First-principles data

| crystal | symmetry | system | theory | remark | volume [Å³ per atom] | expt. |
|---|---|---|---|---|---|---|
| PdPtBiSn | P-6m2 | 4 + 4 superlattice | PET-OMAD-S (machine-learned potential) | - | 21.1 | - |
| hexagonal LaBr$_3$ | P6$_3$/m | - | r2SCAN | - | 31.8 | volume = 30.98 Å³/atom (diffraction) |
| CdNiS$_2$ | P3m1 | - | LDA | doubtful: it relaxed to a cell whose proportions differ from the given one's by over 8% | 18.7 | - |
| 1T-HfSe$_2$ | P$\bar{3}$m1 | - | PET-OMAD-S+D3(BJ) (machine-learned potential) | - | 22.5 | - |
| AgPt | P4/mmm | superlattice period 1 + 1 | PBEsol | - | 15.7 | - |
| ordered Zn$_2$PI$_{0.5}$Br$_{0.5}$ | P3m1 | superlattice period 2 + 2 | PBE+D3(BJ) | - | 24.3 | - |
| TiCoPtAl | Pmmm | - | MACE-MPA-0 (machine-learned potential) | - | 13.9 | - |
| CuIr | P4/mmm | 1 + 1 superlattice | PBE | - | 13.4 | - |
| ordered Al$_{0.5}$Ga$_{0.5}$As$_{0.5}$P$_{0.5}$ | Pmm2 | superlattice period 4 + 4 | GFN1-xTB (tight binding) | - | 22.2 | - |
| In$_2$AlPSb$_2$ | I$\bar{4}$m2 | - | PET-MAD-S 1.6 (machine-learned potential) | - | 29.9 | - |
| CuRh | R$\bar{3}$m | superlattice period 1 + 1 | MACE-MPA-0 (machine-learned potential) | - | 13.3 | - |
| trigonal Mg$_3$As$_2$ | - | - | PBEsol | - | 21.0 | Mg3As2 (Pn-3m): volume = 22.70 Å³/atom (diffraction) |
| MoReS2Se2 | Cm | - | rev-vdW-DF2 | - | 19.1 | - |
| MgZnSn2O6 | Pm | 1 + 1 superlattice | PBEsol | - | 11.8 | - |
| La$_3$Sc | Imm2 | - | MACE-MPA-0 (machine-learned potential) | - | 33.8 | - |
| ordered Cs$_{0.5}$Na$_{0.5}$Au | P4/mmm | - | LDA | - | 25.8 | - |